Calculated properties

Calculations on V4SnC2Se [P-6m2] with DFT-PBEsol yield a computed VBM–CBM gap of 0.0 eV.

Calculations on Ti$_{3}$Ru$_{2}$PtFe$_{3}$Al$_{3}$ [Imm2] with HSEsol yield a computed VBM–CBM gap of 0.0 eV.

With optB88-vdW, we obtain for zirconium sulfide (ZrS$_{2}$) [R$\bar{3}$m] (keeping the ZrSe$_{2}$ lattice) a computed VBM–CBM gap of 1.2 eV. In experiments on unstrained ZrS2 (phase not stated), the band gap is 1.7 eV (bulk).

Calculations on Ag2HgGeSe4 [I-4] with DFT-r2SCAN yield a computed VBM–CBM gap of 0.2 eV.

With TM, we obtain for Mg$_{2}$ZrIn intermetallic [P4/mmm] a computed VBM–CBM gap of 0.0 eV.

With DFT-HSE06, we obtain for magnesium cadmium selenide (MgCd$_{2}$Se$_{3}$) [Cmc2$_{1}$] ((001) biaxial strain, ε$_{∥}$ = +2%, ε$_{⊥}$ = 0) a computed VBM–CBM gap of 2.1 eV.

With DFT-PBEsol, we obtain for Cu3SbSe4 [I-42m] a computed VBM–CBM gap of 0.0 eV. When it is measured, the band gap is 0.3 eV (polycrystal, Goldsmid-Sharp thermal gap from the measured Seebeck maximum).

Calculations on BN [Fmm2] (under biaxial strain of -1% in the (010) plane) with DD-PBE0 yield a computed VBM–CBM gap of 5.3 eV. Measurements on unstrained BN (hexagonal, P63/mmc) find a band gap of 6.0 eV.

Calculations on Rb$_{2}$PdF$_{3}$Cl [Amm2] (under +4.5% shear between [001] and [010]) with ωB97X yield a computed VBM–CBM gap of 9.0 eV.

With HSE06+D3(BJ), we obtain for lithium oxide (LiO$_{8}$) [P$\bar{1}$] a computed VBM–CBM gap of 0.0 eV.

Calculations on NbMoAs2 [P3m1] with mBEEF yield a computed VBM–CBM gap of 0.0 eV.

Calculations on Mo2Ag2Cu [I4mm] (at 12 GPa) with HSE12s+SOC yield a computed VBM–CBM gap of 0.0 eV.